First-principles data

Compound; Space group; System; Theory; Computed band gap [eV]; experiment
trigonal Ca7Pd8GeTe8O48; #143; -; r2SCAN; 1.54; -
trigonal PbBi4Te7; #164; -; optB86b-vdW; 0.37; band gap 0.2 eV
In2ZrSe3; P21/m; -; G0W0 with spin-orbit coupling; 0.56; -
Ta8Pd40Au16N; P4mm; no spin; r2SCAN; 0.00; -
CdS2O6F2; P-3; -; HSE06; 6.56; -
monoclinic Ga2AlTe3; #12; -; HSE06; 2.02; -
monoclinic GeAsTe3; #11; -; HSE06; 0.00; -
monoclinic Mg7Si8O22(O2); #12; -; DD-RSH-CAM; 9.00; -
monoclinic LaIn3S6; #11; -; DD-RSH-CAM with spin-orbit coupling; 2.10; -
tetragonal CdZnTe2; #115; -; G0W0 with spin-orbit coupling; 1.80; -
Sc4GaS2; Cmcm; -; r²SCAN+rVV10; 0.00; -
cubic Sc4C3; #220; -; HSE06; 0.97; -
monoclinic RbBiSiS4; #14; -; HSE06; 2.80; -
tetragonal In2SbAs; #122; -; HSE06+D3; 0.54; InAs0.50Sb0.50 (alloy, zinc blende, F-43m): band gap 0.11 eV (film, 5 K, magneto-infrared transmission)
MgMnTe2; R3m; -; HSE06; 3.01; -
triclinic CsSnSe3; #2; -; G0W0 with spin-orbit coupling; 2.23; -